Computed values

formula	space group	system	theory	result	experimental value
hexagonal Ga<sub>2</sub>S<sub>3</sub>	-	Mn incorporated on the Ga sublattice (site 1 of 2), 1 of 12 replaced	PBEsol	net spin moment of the cell 4 μB; largest spin moment on one atom 3.481 μB	-
Ca5N2S2	C2/m	-	vdW-DF2	calculated band gap 1.55 eV	-
rhombohedral BiBaO<sub>3</sub>	R-3	-	HSE06	volume 16.4 Å³ per atom	volume 16.52 Å³/atom (diffraction)
Mn<sub>2</sub>BaAs<sub>2</sub>O	P4/mmm	neutral Mn vacancy, simulation box of 24 atoms	r2SCAN	density of states within about 0.4 eV of the Fermi level 0.322 states/eV per atom; spin polarisation near the Fermi level -1.33 %; net spin moment of the cell 4.31 μB; largest spin moment on one atom 3.739 μB	-